r2SCAN+rVV10 predicts that MgSiO$_{5}$Te (C2/c) has a computed E$_{g}$^dir of 4.74 eV.
r2SCAN+rVV10 gives InSe (C2/m) a volume of 32.5 A^3/atom.
DFT-r2SCAN predicts that the (11$\bar{2}$1) face of Al$_{2}$Cr$_{3}$Ti (P$\bar{3}$m1) has a surface energy of 2.01 J/m2.
r2SCAN+rVV10 gives La2FeS4 (C2/m) a total magnetic moment per atom of 0.00 μB/atom.
PBEsol+DMFT at 600 K with a fixed double counting gives Ga$_{5}$Ru$_{6}$Nb (Cmmm) a relative DMFT spectral weight of the magnetic ions at the poorer gap edge (taken as 0 for no gap or a gap set by a wide band) of 0.00 %.
r2SCAN+DMFT at 600 K with a fixed double counting, paramagnetic predicts that Ir$_{9}$MnMo$_{2}$ (R$\bar{3}$m) (double counting: fixed, bands: r2scan, kelvin: 600) has a paramagnetic DMFT band gap of 0.0 eV, a DMFT persistent local moment of 2.38 μB and a DMFT local moment μ$_{loc}$ (instantaneous) of 2.93 μB.
r2SCAN+U predicts that Co$_{2}$Li$_{2}$Na$_{2}$K$_{2}$O$_{5}$ (P4$_{2}$/mnm) has a crystal density of 2.96 g/cm³ and an energy relative to competing phases of 124 meV atom⁻¹.
r2SCAN+U predicts that V$_{4}$HfO$_{6}$ (P$\bar{3}$1m) has a total magnetic moment per atom of 0.00 μB/atom.
DFT-r2SCAN gives the (0001) face of Be$_{4}$VNb$_{3}$B$_{4}$ (P$\bar{6}$m2) a surface energy of 3.76 J/m2.
DFT-r2SCAN predicts that Ni$_{2}$CaSrO$_{4}$ (I4/mmm) (remark: the magnetic order is undecided) has a maximum local magnetic moment of 0.70 μB, a magnetic polarization J of 0.18 T, a magnitude of the spin polarisation of the Fermi-level density of states of 12 % and an energy of the lowest non-ferromagnetic order relative to the ferromagnetic state of 1 meV per magnetic atom.
r2SCAN+rVV10 predicts that SnF$_{4}$ (I4/mmm) has an E$_{f}$ of -2.67 eV per atom. As measured, it has a formation enthalpy of -1188 kJ/mol (298.15 K).
diffusion Monte Carlo on cohesion (with LDA's fixed nodes, against r2SCAN) gives Be$_{5}$CaP$_{4}$ (P2/m) a ΔE$_{coh}$ (DMC − DFT) of -0.32 eV per atom.
r2SCANh predicts that Sm$_{4}$Ba$_{3}$O$_{9}$ (R$\bar{3}$c) has an E$_{f}$ of -3.40 eV per atom.
r2SCAN+U predicts that Ti$_{3}$Al$_{2}$O$_{5}$ (P2$_{1}$/m) has a volume of 10.3 A^3/atom.
DFT-r2SCAN gives the (001) face of Na$_{2}$K$_{3}$SiP$_{3}$ (Cmce) a VBM depth below vacuum of 2.00 eV.
r2SCAN+rVV10 gives BiAgMgAcAs (P3m1) a total magnetic moment per atom of 0.00 μB/atom.
DFT-HSE06 gives ZrMn$_{5}$O$_{8}$ (C222$_{1}$) a computed E$_{g}$^dir of 1.97 eV.
LAK predicts that AlNaSi$_{5}$ (Cmc2$_{1}$) has a crystal density of 2.22 g/cm³ and an energy relative to competing phases of 91 meV atom⁻¹.
DFT-r2SCAN gives the (010) surface of La3Mg4Sb5O21 (P1) a surface energy of 1.32 J/m2.
r2SCAN+rVV10 gives MgAl2TiO6 (Pna21) a volume of 9.8 A^3/atom.
DFT-HSE06 gives CuO (Cccm) a computed E$_{g}$^dir of 2.80 eV, a crystal density of 6.71 g/cm³ and an energy relative to competing phases of 90 meV atom⁻¹. Experiment gives CuO (monoclinic, C2/c) a density of 6.45 g/cm³ (293 K).
DFT-r2SCAN gives ZnMo$_{2}$W$_{3}$Hf$_{2}$ (P4/mmm) a crystal density of 14.30 g/cm³, an energy relative to competing phases of 57 meV atom⁻¹, a cohesive energy per atom of 6.26 eV per atom and a N(E$_{F}$) of 0.47 per eV per atom.
DFT-r2SCAN predicts that AuTi$_{2}$Mg (Pmmm) has a maximum local magnetic moment of 0.48 μB, a magnetic polarization J of 0.00 T and a magnitude of the spin polarisation of the Fermi-level density of states of 0.00 %.
DFT-HSE06 gives CdTe (Im-3) a computed electronic band gap of 1.62 eV. When CdTe (F-43m) is measured, the band gap is 1.44 eV.
r2SCAN+rVV10 predicts that the (100) face of Cs$_{10}$CrO$_{5}$N$_{15}$F (P1) (without spin polarization) (remark: perhaps lowered by a distortion) has a surface energy of 0.30 J/m2.
r2SCAN+rVV10 gives Ga$_{2}$Fe$_{2}$Te$_{5}$ (Pmmn) a total magnetic moment per atom of 0.00 μB/atom.
DFT-r2SCAN gives AlCu$_{3}$O$_{6}$ (Pmma) a total magnetic moment per atom of 0.12 μB/atom.
r2SCAN+rVV10 predicts that alpha-B2O3 (P3121) has a crystal density of 2.60 g/cm³, an energy relative to competing phases of -1297 meV atom⁻¹ and a cohesive energy per atom of 6.81 eV per atom. When B2O3 (P3121) is measured, the density is 2.56 g/cm³ (B2O3-I (hexagonal)) and the cohesive energy is 6.4718 eV per atom (hexagonal, 0 K).
DFT-r2SCAN gives Sr2Y2CP2 (Cm) an E$_{f}$ of -1.07 eV per atom.
DFT-r2SCAN predicts that the (1$\bar{1}$0) face of Al$_{4}$Be$_{2}$GeSiN$_{8}$ (P1) (remark: may be polar) has a surface energy of 2.33 J/m2.
r2SCAN+rVV10 gives BiSnCdAuSr$_{2}$ (P3m1) an E$_{f}$ of -0.72 eV per atom.
DFT-r2SCAN predicts that GaWMn$_{2}$ (Fm$\bar{3}$m) has an E$_{f}$ of 0.01 eV per atom.